{"compound": "hexagonal Ni9Sr", "space_group": "P-6, No. 174", "method": "r2SCAN", "remark": "the magnetic order is undecided", "maximum atomic magnetic moment μ_max [Bohr magnetons]": 0.81, "magnetic polarization J [T]": 0.48, "absolute value of the spin polarization at EF [%]": 67, "energy of the lowest non-ferromagnetic order relative to the ferromagnetic state [meV per magnetic atom]": 1}
{"compound": "CdZnGe2As4", "space_group": "I-4", "method": "HSE06", "calculated E_gap [eV]": 0.79}
{"compound": "2H-tantalum disulfide(0001) surface", "method": "r2SCAN+rVV10", "WF [eV]": 6.00, "lab value": "TaS2 (P63/mmc): work function = 5.6 eV"}
{"compound": "orthorhombic Al6Sr2Ba7O18", "space_group": "Pnnm, No. 58", "method": "r2SCAN", "G-modulus [GPa]": 50, "modulus of elasticity [GPa]": 128}
{"compound": "orthorhombic CdAsP", "space_group": "I212121, No. 24", "system": "temperature: 300", "method": "r2SCAN", "lattice thermal conductivity along [001] at 300 K obtained by solving the BTE with r2SCAN force constants [W/(m·K)]": 5.54}
{"compound": "trigonal Ta2TiS6(0001) surface", "space_group": "P-31m, No. 162", "method": "r2SCAN+rVV10", "WF [eV]": 5.35}
{"compound": "orthorhombic Os4Ni2Sc3", "space_group": "Cmcm, No. 63", "method": "r2SCAN", "r²SCAN fraction of the positive part of CTE(300 K) compensated by modes with γi < 0 [%]": 0.00, "direction-averaged CLTE at 300 K (full QHA with r2SCAN) [10⁻⁶/K]": 7.5, "r2SCAN mismatch in average coefficient of linear thermal expansion over 300–1000 K against a target of 8 × 10⁻⁶/K [10⁻⁶/K]": 0.4}
{"compound": "orthorhombic BePd2B", "space_group": "Amm2, No. 38", "method": "PBEsol", "ρ [g/cm3]": 9.22, "energy above the convex hull of competing phases [meV per atom]": 106, "density of states at the Fermi level [per eV per atom]": 0.28}